Simulation summary

Q: What does rVV10 give for monoclinic C18H8N4Se2 in C2/m?
A: The cell volume per atom is 10.6 A^3/atom.

Task: estimate the SevenNet-l3i5 (machine-learned potential) result for orthorhombic PInO3 in Pnma.
Answer: cell volume per atom 12.2 A^3/atom

Q: What does DFT-PBEsol give for cubic Co7Al in Fm-3m?
A: The cell volume per atom is 10.7 A^3/atom.

Q: What does SG4 give for InTe-II (pressure: 1.5 GPa)?
A: The cell volume per atom is 28.0 A^3/atom.
Experiment gives InTe (Fm-3m) at ambient pressure a volume of 29.22 Å³/atom (diffraction).

Q: What does PET-OMAD-S (machine-learned potential) give for tetragonal YLuSb in P4/nmm?
A: The cell volume per atom is 26.2 A^3/atom.

Q: What does MACE-MPA-0 (machine-learned potential) give for CsLi3Ta4Se12 in Im-3?
A: The cell volume per atom is 23.7 A^3/atom.

Q: What does PET-OMat-S (machine-learned potential) give for hexagonal Zr6MnSn2 in P-62m (pressure: 2 GPa)?
A: The cell volume per atom is 21.2 A^3/atom.

Q: What does DFT-PBEsol give for rhombohedral B5NAs4 in R3m?
A: The cell volume per atom is 12.2 A^3/atom.